Simulation summary

LDA predicts that Mn5Ta (space group P-62m) has a DOS near EF (about ±0.2 eV) of 1.432 states/eV per atom, a spin polarization near EF of -39.01 % and a max. atomic spin moment ms of 2.854 μB.
PBEsol gives BaRu₂AsP (space group I4mm) a DOS near EF (about ±0.2 eV) of 0.341 states/eV per atom, a Hill-averaged shear modulus GH of 50.48 GPa, a Young's modulus (Voigt–Reuss–Hill average) of 128.1 GPa, an elastic stiffness constant C11 of 199.5 GPa, an elastic stiffness constant C12 of 84.72 GPa and an elastic stiffness constant C13 of 58.80 GPa.
rev-vdW-DF2 gives TaMo2S3Se3 (space group Cm) (+1.5% biaxial strain in the (001) plane, other dimensions held) a DOS near EF (about ±0.2 eV) of 0.369 states/eV per atom, a total energy per atom referenced to zero strain of 3.140 meV per atom and a mean biaxial stress (tension positive) of 1.836 GPa.
r2SCAN+rVV10 gives the iron nickel chloride FeNiCl₆ (space group P3̄1m) a DOS near EF (about ±0.2 eV) of 0.564 states/eV per atom, a spin polarization near EF of 99.78 % and a max. atomic spin moment ms of 3.908 μB.
mBEEF predicts that IrPd2Ge4 (space group P-1) has a DOS near EF (about ±0.2 eV) of 0.308 states/eV per atom.
LAK predicts that intermetallic Ta₂Sn (space group P6₃/mmc) has a DOS near EF (about ±0.2 eV) of 0.715 states/eV per atom.
r2SCAN predicts that intermetallic FeCo₂PdNi₄ (space group P4̄m2) has a DOS near EF (about ±0.2 eV) of 0.706 states/eV per atom, a spin polarization near EF of -61.60 % and a max. atomic spin moment ms of 3.003 μB.
PBEsol gives FePdNi3 (space group Cmcm) a DOS near EF (about ±0.2 eV) of 0.933 states/eV per atom, a spin polarization near EF of -65.43 % and a max. atomic spin moment ms of 2.893 μB.
GAM predicts that intermetallic IrCu₈ (space group I4/mmm) has a DOS near EF (about ±0.2 eV) of 0.429 states/eV per atom.
r2SCAN gives ordered Zr₂Te₂.₅S₀.₅ (space group C2/m) (+3% biaxial strain in the (010) plane) a DOS near EF (about ±0.2 eV) of 0.335 states/eV per atom, a total energy per atom referenced to zero strain of 15.11 meV per atom and a mean biaxial stress (tension positive) of 2.784 GPa.
WC gives bcc Fe (space group Im-3m) (-2.4% uniaxial strain along [111], other dimensions held) a DOS near EF (about ±0.2 eV) of 0.936 states/eV per atom, a mean Fermi velocity ⟨vF⟩ of 4.352 10⁵ m/s, a spin polarization near EF of 39.66 % and a max. atomic spin moment ms of 2.070 μB. When unstrained Fe (Im-3m) is measured, the ordered moment is 2.2 μB (for Fe, neutron scattering).
optB88-vdW predicts that Al₃In₂N₂Sb₃ (space group Cm) has a DOS near EF (about ±0.2 eV) of 0.113 states/eV per atom.
rSCAN predicts that the lead aluminum tin oxide PbAl₂SnO₆ (space group P4/mmm) (on the lattice of BaAl2SnO6) has a DOS near EF (about ±0.2 eV) of 0.217 states/eV per atom.
PBEsol predicts that intermetallic CoAu₂AgIn (space group P3m1) has a DOS near EF (about ±0.2 eV) of 0.873 states/eV per atom, a spin polarization near EF of -51.34 % and a max. atomic spin moment ms of 1.270 μB.
AM05 predicts that intermetallic Fe₃Co₅Pd₂ (space group P3m1) has a DOS near EF (about ±0.2 eV) of 1.164 states/eV per atom, a spin polarization near EF of -67.36 % and a max. atomic spin moment ms of 2.715 μB.
AM05 gives ordered Zr₀.₅Ti₂.₅C₂ (space group P3m1) a DOS near EF (about ±0.2 eV) of 0.315 states/eV per atom.
HSE06 gives ordered Sn₀.₇₅Si₀.₂₅ (space group I4̄2d) a DOS near EF (about ±0.2 eV) of 0.407 states/eV per atom.
r2SCAN predicts that cubic double perovskite Ba₂FeMoO₆ (-0.8% biaxial strain in the (110) plane) has a DOS near EF (about ±0.2 eV) of 0.178 states/eV per atom, a spin polarization near EF of -100 %, a max. atomic spin moment ms of 3.889 μB, a total energy per atom referenced to zero strain of 1.846 meV per atom and a mean biaxial stress (tension positive) of -2.552 GPa. When Ba2FeMoO6 (Fm-3m) is measured, the ordered moment is 4.1 μB (for Fe, give or take 0.1, at 10 K, by neutron diffraction, on a powder).
r2SCAN predicts that GeSiC₃ (space group Imm2) has a DOS near EF (about ±0.2 eV) of 0.067 states/eV per atom.
PBEsol predicts that intermetallic Hf₄MoIr₃ (space group I4/mmm) has a DOS near EF (about ±0.2 eV) of 0.383 states/eV per atom, a Hill-averaged shear modulus GH of 90.79 GPa, a Young's modulus (Voigt–Reuss–Hill average) of 239.0 GPa, an elastic stiffness constant C11 of 343.1 GPa, an elastic stiffness constant C12 of 164.7 GPa and an elastic stiffness constant C13 of 141.6 GPa.
PBEsol gives intermetallic Co₂Pt₂PdNi (space group P4mm) (-1.5% biaxial strain in the (001) plane) a DOS near EF (about ±0.2 eV) of 1.047 states/eV per atom, a spin polarization near EF of -57.52 %, a max. atomic spin moment ms of 1.871 μB, a total energy per atom referenced to zero strain of 6.525 meV per atom and a mean biaxial stress (tension positive) of -5.673 GPa.
HSE06 gives Pd₆PTe₂ (space group I4mm) a DOS near EF (about ±0.2 eV) of 0.365 states/eV per atom.
SCAN predicts that Sc5Ni (space group C2/m) has a DOS near EF (about ±0.2 eV) of 1.304 states/eV per atom.
PBEsol gives Pd8TeS (space group P-4) (+1.5% shear strain between [110] and [001]) a DOS near EF (about ±0.2 eV) of 0.466 states/eV per atom, a total energy per atom referenced to zero strain of 0.496 meV per atom and a shearing stress of 0.676 GPa.
revTPSS gives BaCaScTiO₆ (space group F4̄3m) (on the lattice of BaSrScTiO6) a DOS near EF (about ±0.2 eV) of 0.577 states/eV per atom.
TM predicts that MnCu4ZnAlGa (space group P4/mmm) has a DOS near EF (about ±0.2 eV) of 0.340 states/eV per atom, a spin polarization near EF of -11.67 % and a max. atomic spin moment ms of 3.305 μB.
PBEsol gives the nickel silicide Ni₅Si (space group P6̄2m) (+2.25% uniaxial strain along [11-20], other dimensions held) a DOS near EF (about ±0.2 eV) of 1.291 states/eV per atom, a total energy per atom referenced to zero strain of 5.357 meV per atom and a σ_uniaxial (tensile > 0) of 7.302 GPa.
SCAN predicts that BaPb2 (space group P6/mmm) has a DOS near EF (about ±0.2 eV) of 0.558 states/eV per atom and a mean Fermi velocity ⟨vF⟩ of 6.221 10⁵ m/s.
rev-vdW-DF2 gives the tungsten boride W₂B (space group I4/mcm) a DOS near EF (about ±0.2 eV) of 0.578 states/eV per atom.
LDA predicts that Ca₂CuAgNiO₂S₂ (space group I4̄m2) has a DOS near EF (about ±0.2 eV) of 0.405 states/eV per atom, a spin polarization near EF of -53.31 % and a max. atomic spin moment ms of 0.245 μB.
r2SCAN predicts that the lanthanum manganese copper silicide La₂MnCuSi₄ (space group Amm2) has a DOS near EF (about ±0.2 eV) of 0.416 states/eV per atom, a spin polarization near EF of -45.02 % and a max. atomic spin moment ms of 2.783 μB.
LDA gives intermetallic Ag₆InSn (space group P6̄m2) a DOS near EF (about ±0.2 eV) of 0.307 states/eV per atom.